Calculated properties

Compound & Symmetry & System & experiment & Method & Remark & Result \\
\hline
Ba2AlNbO6 & Fm-3m, no. 225 & - & - & SevenNet-l3i5 (machine-learned potential) & - & E_form -2.88 eV/atom \\
Al4SbN3 & Cm, no. 8 & - & - & LDA & doubtful & DOS within ~0.4 eV of EF 0.230 states/eV per atom \\
TiMoZnAl & Pmmm & - & - & r2SCAN & - & volume per atom 15.0 Å^3/atom \\
Ag3Al & Pmm2, no. 25 & - & Ag3Al (Mn type (cP20), P4332): density = 8.7 g/cm³ & r2SCAN & - & mass density 8.707 g/cm^3; mean nearest-neighbor separation 2.843 Å; cell parameter a 2.877 Å; b 4.630 Å; cell parameter along the c axis 5.020 Å; mean bond length between the Al site and its 12 nearest neighbours 2.865 Å \\
Ba2SnGeO6 & P2_1, no. 4 & - & - & r2SCAN & - & conduction-band effective mass 0.45 m_e \\
trigonal BaSi2 & - & +1.2% uniaxial strain along [0001] & BaSi2 (high-pressure form, EuGe2 type, P-3m1): density = 4.26 g/cm³; unstrained BaSi2 (P-3m1): a = 4.047, c = 5.33 Å (experimental value quoted from Evers) & r2SCAN & - & cell parameter a 4.049 Å; cell parameter along the c axis 5.442 Å; mass density 4.157 g/cm^3; mean nearest-neighbor separation 2.738 Å; distance from barium to the closest atom in its first coordination shell 3.325 Å; maximum first-shell Ba–neighbour separation r_max 3.325 Å \\
CsPbGaCl6 & P312 & - & - & r2SCAN & - & E_form -1.55 eV/atom \\
CuBC4N4 & P-43m & - & - & r2SCAN+D4 & without LO-TO splitting & highest Γ-point phonon frequency 2329 cm-1 \\